Computed values

- Al2PSb in P3m1: PBEsol+D3 cell volume per atom 24.2 Å³ per atom
- ZnSnSb2 in I-42d: hybrid DFT (HSE06) cell volume per atom 31.7 Å³ per atom
- CuIn2Co in P4/mmm: DFT (PBEsol) (remark: not the ground state) cell volume per atom 15.4 Å³ per atom
- AlHg2CuS4 in I-42m: PET-OMat-S+D3(BJ) (machine-learned potential) cell volume per atom 21.6 Å³ per atom
- TiVGeSi3 in C2: DFT (r2SCAN) cell volume per atom 13.7 Å³ per atom
- ZnO in F-43m, biaxial ε_∥ = -1.6%, (110) plane: DFT (r2SCAN) cell volume per atom 11.7 Å³ per atom [observed: unstrained ZnO (P63mc): volume = 11.90 Å³/atom (298 K, diffraction)]
- TaW2Ti in C2/m: EAM (force field) cell volume per atom 16.7 Å³ per atom
- Bi2BaNa4 in R-3m: B3PW91 cell volume per atom 33.6 Å³ per atom
- Al4InN2P3 in R3m, biaxial ε_∥ = +1%, (10-10) plane: SevenNet-l3i5 (machine-learned potential) cell volume per atom 17.6 Å³ per atom
- Zn2Cd3Te5 in I-4m2: DFT (r2SCAN) cell volume per atom 32.5 Å³ per atom
- ZnLuCa in I4mm: DFT (r2SCAN) cell volume per atom 26.7 Å³ per atom
- Cs2GeF2Cl4 in I4/mmm: r2SCAN+D3(BJ)-ATM cell volume per atom 27.6 Å³ per atom
- BaPt4Mg in F-43m: HSE12s+SOC cell volume per atom 19.1 Å³ per atom
- ThLi2Rb2O4 in C2/m: MACE-MPA-0 (machine-learned potential) cell volume per atom 17.6 Å³ per atom
- LiCsTeBr5Cl in P1: DFT (r2SCAN) cell volume per atom 38.3 Å³ per atom
- Cu2BaBP in I4mm: r2SCAN+D3(BJ)-ATM cell volume per atom 17.5 Å³ per atom
- Tl2SBr6 in Fm-3m: DFT (LDA) cell volume per atom 26.7 Å³ per atom
- inverse perovskite InSc3N, -1% [111] uniaxial strain: hybrid DFT (HSE06) cell volume per atom 17.5 Å³ per atom [observed: unstrained InSc3N (Pm-3m): volume = 17.60 Å³/atom (diffraction)]
- SnIn2CdO6 in R3, +3% [1-100] uniaxial strain: SevenNet-0 (machine-learned potential) cell volume per atom 13.5 Å³ per atom
- SnGe4O9 in C2: vdW-DF3-opt2 cell volume per atom 12.8 Å³ per atom
- LaFBr2 in P63/mmc: rVV10 cell volume per atom 27.0 Å³ per atom
- CuFr2Cl5 in P4/mmm: DFT (r2SCAN) cell volume per atom 34.5 Å³ per atom
- BN in F-43m: PET-OMat-S+D3(BJ) (machine-learned potential) cell volume per atom 5.8 Å³ per atom [observed: volume = 5.91 Å³/atom (diffraction)]
- GaCuW4 in I422: r2SCAN-L cell volume per atom 15.0 Å³ per atom
- GaInN2 in P3m1: PET-OMAD-S (machine-learned potential) cell volume per atom 13.4 Å³ per atom
- AlNiTi4 in I422: MACE-MPA-0 (machine-learned potential) cell volume per atom 15.8 Å³ per atom
- B2Al2NAsP2 in C2: DFT (LDA) cell volume per atom 13.3 Å³ per atom
- ZnAt2 in P-3m1: BEEF-vdW cell volume per atom 39.6 Å³ per atom
- Mo2ZrTe6 in P-31m: r2SCAN+rVV10 cell volume per atom 27.1 Å³ per atom
- GaTiSi in Cmcm, P = 6 GPa: PET-OMat-S (machine-learned potential) cell volume per atom 14.5 Å³ per atom
- HgZn3Mg4As4 in P1: PBE0 cell volume per atom 21.4 Å³ per atom
- NaBa2O6I in Fm-3m: DFT (PBEsol) cell volume per atom 14.3 Å³ per atom